NiPt₃Si₄ (space group Pm, No. 6), (001) biaxial strain, ε = +2.4% / MACE-MPA-0 (machine-learned potential) / ΔE vs. the undeformed cell: 11.75 meV/atom / ⟨σ∥⟩ (tension positive): 5.205 GPa
double perovskite Sr₂TiMoO₆ (space group Fm-3m, No. 225), at the lattice parameters of Sr₂MnMoO₆ / PBEsol+U / calculated energy band gap: 0.00 eV
TiNb₂N₃ (space group Immm, No. 71), uniaxially strained by +1% along [001] / PBE / unit-cell parameter a: 3.051 Å / unit-cell parameter b: 4.359 Å / c: 9.427 Å / ρ_calc: 7.304 g/cm3 / mean nearest-neighbour (NN) spacing: 2.149 Å / min. Nb–1NN distance: 2.186 Å
Ba₂ZrTiO₆ (space group Fm-3m, No. 225), uniaxially strained by -1.5% along [111], zero transverse strain / GW (G0W0@PBE) / calculated energy band gap: 3.72 eV; vs measured: unstrained Ba2ZrTiO6 (alloy, Pm-3m): band gap 3.3 eV (diffuse reflectance)
TaNb5As2P4 (space group Imm2), +0.5% uniaxial strain along [001] / PBEsol / near-Fermi-level density of states (DOS, window half-width ≈ 0.4 eV): 0.267 states/eV per atom / ΔE vs. the undeformed cell: 0.199 meV/atom / uniaxial stress (tension positive): 1.008 GPa
MoReS₄ (space group P-6m2, No. 187) / rev-vdW-DF2 / cell volume per atom: 17.6 A^3/atom
Bi₂Te₂S (space group R-3m, No. 166) / MACE-MPA-0+D3(BJ) (machine-learned potential) / lowest q = 0 optical phonon frequency ν_opt (minus sign if imaginary): 44.93 cm⁻¹
ThPdSn (space group F-43m, No. 216) / SevenNet-l3i5 (machine-learned potential) / bulk modulus: 90 GPa
TaAs (space group P-6m2) / LDA / near-Fermi-level density of states (DOS, window half-width ≈ 0.2 eV): 0.145 states/eV per atom
La2AlGaS6 (space group P4/mmm) / LDA (remark: doubtful) / near-Fermi-level density of states (DOS, window half-width ≈ 0.2 eV): 0.187 states/eV per atom
BaZnPF (space group P4/nmm) / GW (G0W0@PBEsol) / calculated minimum vertical band gap: 1.187 eV
Pb3Ge3STe5 (space group Pmmm) / SevenNet-0 (machine-learned potential) (remark: without LO-TO splitting) / highest Γ-point phonon frequency: 125 cm⁻¹
WCrO4 (space group P-421m) / PBEsol (remark: doubtful: the gap is so narrow that the bands may be crossed or inverted) / calculated minimum vertical band gap: 0.256 eV
Sn₃As₄ (space group P-43m, No. 215) / LDA / average electron effective mass: 0.12 m₀
Zn₂SSe (space group P-4m2, No. 115) / PBE (remark: without LO-TO splitting) / highest Γ-point phonon frequency: 270 cm⁻¹
rock-salt ErSb (space group Fm-3m, No. 225), (111) biaxial strain, ε∥ = +2%, ε⊥ = 0 / LDA / total magnetic moment per atom: 1.32 Bohr magnetons per atom
MoW₃S₂Se₆, nanosheet, isotropic in-plane strain of -1% / r2SCAN+rVV10 (remark: doubtful) / ionization energy: 5.65 eV
Zn6STe5 (space group Cm), -1% biaxial strain in the (010) plane / PBE / calculated energy band gap: 0.84 eV
SnGeSi2O8 (space group Immm) / r2SCAN / calculated energy band gap: 3.34 eV
PdNi₂ (space group C2/c, No. 15), (010) biaxial strain, ε = +1.6% / PW91 / calculated energy band gap: 0.00 eV
Pb₂TiRuO₆ (space group Pmm2, No. 25), (001) biaxial strain, ε = +1.6% / PBE / total magnetic moment per atom: 0.06 Bohr magnetons per atom
L12 SnPt3 (space group Pm-3m) / r2SCAN+rVV10 / calculated energy band gap: 0.00 eV
Ni₂CoPtAl₄ (space group P4/mmm, No. 123), at the lattice parameters of Ru₂CoPtAl₄ / r2SCAN / near-Fermi-level density of states (DOS, window half-width ≈ 0.2 eV): 0.446 states/eV per atom / spin polarisation near the Fermi level: -13.10 % / largest on-site spin moment: 0.865 Bohr magnetons
Zr₄SiC (space group Imma, No. 74), (001) biaxial strain, ε∥ = +1.6%, ε⊥ = 0 / PBEsol / mean nearest-neighbour (NN) spacing: 2.349 Å / min. Si–1NN distance: 2.570 Å / distance from silicon to the furthest atom in its first coordination sphere: 2.589 Å
AgCu₂Al (space group P-6m2, No. 187) / r2SCAN (remark: doubtful) / near-Fermi-level density of states (DOS, window half-width ≈ 0.2 eV): 0.195 states/eV per atom
CoCu₃ (space group R-3m, No. 166) / EAM (force field) / lowest q = 0 optical phonon frequency ν_opt (minus sign if imaginary): 77.94 cm⁻¹
PtCoNiAl (space group P4mm, No. 99) / PW91 / total magnetic moment per atom: 0.34 Bohr magnetons per atom
Ni₃Fe (space group R-3m, No. 166), (11-20) biaxial strain, ε = +1% / PBEsol / calculated energy band gap: 0.00 eV
MgZn₂O₃ (space group P3m1, No. 156), P3m1 ordering, 17% unlike pairs / rigid-ion Morse (force field) / cell volume per atom: 11.8 A^3/atom
orthorhombic AgF₂ / PET-MAD-S 1.6 (machine-learned potential) (remark: doubtful: it includes the strain energy of another functional's geometry) / formation energy: -1.31 eV per atom; vs measured: formation enthalpy -87.3 kcal/mol (298 K)
Sn4S7Se (space group R3m), +2% uniaxial strain along [0001], other dimensions held / PBE / average electron effective mass: 0.45 m₀
Mg5HgO6 (space group Cmmm), at 5 GPa / r2SCAN / cell volume per atom: 10.1 A^3/atom